In experiments on CuGaS2 (I-42d), the volume is 18.75 Å³/atom (diffraction). When chalcopyrite CuGaS2 in I-42d is calculated with DFT (PBEsol), the V/N is 19 Å^3/atom.